DFT results

PBEsol run on ZrRuN2 (R-3m) finished: calculated bandgap = 0.42 eV
LDA run on B2 FeCo (Pm-3m) finished: V/N = 10.5 Å³/atom [experiment: volume 11.66 Å³/atom (diffraction)]
r2SCAN run on Pd3Al (Pm-3m) finished: DOS within ~0.2 eV of EF = 0.744 states/eV per atom, mean Fermi speed = 3.719 10⁵ m/s
HSE06@PBE run on orthorhombic stannous fluoride, under uniaxial strain of -2% in the [100] direction finished: calculated bandgap = 4.25 eV
r2SCAN run on SnSi4Ge5 (I-4) finished: V/N = 22.5 Å³/atom
rev-vdW-DF2 run on TaNbO5 (Pm) (remark: doubtful) finished: mh* (harmonic average over directions) = 2.081 m0
PBE run on Sn2GeC (Pm) finished: V/N = 21.6 Å³/atom
r2SCAN run on rock-salt TiN (Fm-3m), -1.5% uniaxial strain along [001] finished: DOS within ~0.2 eV of EF = 0.382 states/eV per atom, mean Fermi speed = 7.743 10⁵ m/s